First-principles data

GGA-PBE gives BaCaCd2O4 (P4/mmm, #123) a formation energy of -1.81 eV atom⁻¹.
vdW-DF-C09 gives Ge2N2O (Cmc21, #36) (-1.5% [001] uniaxial strain) a harmonic mean of the directional hole effective masses of 1.666 m_e, an elastic strain energy of 1.966 meV per atom and a uniaxial stress (+ tensile, − compressive) of -3.148 GPa.
GGA-PBEsol gives InGa5As6 (P3m1) (-1% uniaxial strain along [0001]) (remark: doubtful: the gap is so narrow that the bands may be crossed or inverted) a calculated Eg (direct) of 0.050 eV.
r²SCAN gives Ta2Cl (C2/m, #12) a mean atomic volume of 17.9 Å^3/atom.
When unstrained LiOH (P4/nmm) is measured, the volume is 9.08 Å³/atom (diffraction). PBE+D3(BJ) gives LiOH (P4/nmm) (+0.75% uniaxial strain along [100]) a mean atomic volume of 8.4 Å^3/atom.
MACE-MPA-0 (machine-learned potential) gives RuNiBi2 (P-3m1) (+1.6% biaxial strain in the (0001) plane) an elastic strain energy of 3.803 meV per atom and a direction-averaged in-plane stress σip (positive for tension) of 1.853 GPa.
PBE0@PBE predicts that a 2D sheet of SnSSe has a calculated Eg (direct) of 2.255 eV.
In experiments on unstrained TiFeO3 (R-3), the volume is 10.53 Å³/atom (diffraction). MACE-MPA-0 (machine-learned potential) gives ilmenite TiFeO3 (R-3, #148) (-2.4% (0001) biaxial strain) a mean atomic volume of 10.8 Å^3/atom.